Calculated properties

r²SCAN predicts that PbMoO4 [I41/a] (at 16 GPa) has a volume of 12.8 A^3/atom. Measurements on PbMoO4 (I41/a) at ambient pressure find a volume of 14.90 Å³/atom (diffraction).

HSE predicts that HgIn4P4S [R3m] has a calculated band gap of 1.16 eV.

GGA-PBEsol gives NpSbTe [P4/nmm] a net magnetic moment μ of 1.25 μB per atom.

PBEsol+DMFT gives Co4CrGa3 [P4/mmm] (pressure: 12 GPa) a long-time d-shell moment in the paramagnet (maximum over sites) of 1.568 μ_B, a largest unscreened (instantaneous) d-shell local moment of 2.462 μ_B and a quasiparticle mass enhancement factor m*/m_b of 2.173.

HSE gives SrC2 (strontium carbide) [C2/m] a calculated band gap of 3.60 eV.

HSE gives NiPdSi4Ti2 [Pm] (uniaxial strain ∥ [010]: -3.6%) a calculated band gap of 0.00 eV.

r²SCAN predicts that GaNTi3 [Cmcm] has a DOS within ~0.2 eV of E_F of 0.556 states/eV per atom, a Voigt–Reuss–Hill shear modulus of 114.8 GPa, a Hill-averaged Young's modulus of 280.3 GPa, a ν_VRH of 0.220, a longitudinal wave velocity of the polycrystalline aggregate of 7.578 km s⁻¹ and a transverse wave speed c_T in a polycrystalline solid of 4.539 km s⁻¹.

vdW-DF-C09 predicts that HgSSeZn [P63mc] has a calculated band gap of 0.31 eV.

r²SCAN gives Al3GaRu2 [C2] a B_0 of 185 GPa.

TM gives CrNi3Pt4 [I4/mmm] (uniaxially strained by -3.6% along [001], zero transverse strain) a net magnetic moment μ of 0.53 μB per atom.

r²SCAN gives Co2Pd2Si [Cmmm] a volume of 13.7 A^3/atom.

GGA-PBEsol predicts that FeGe2 (iron digermanide) [P4/mmm] (spin polarization neglected) has a DOS within ~0.4 eV of E_F of 0.581 states/eV per atom and an energy difference E − E(FM start) of 2.70 meV per Fe atom.

SevenNet-l3i5 (machine-learned potential) gives UH2O4 [Cmce] (+2% biaxial strain in the (100) plane) a volume of 11.3 A^3/atom. Measurements on unstrained UH2O4 (Pbca) find a volume of 12.59 Å³/atom (diffraction).

r²SCAN predicts that AgInTe2 (silver indium telluride) [Pna21] has a volume of 34.1 A^3/atom. When AgInTe2 (I-42d) is measured, the volume is 33.02 Å³/atom (diffraction).

r²SCAN gives MnPd5 [Amm2] a net magnetic moment μ of 0.00 μB per atom.

r²SCAN gives Ba2HfSSeTe2 [Immm] ((010) in-plane biaxial strain of -0.8%) a calculated band gap of 0.53 eV.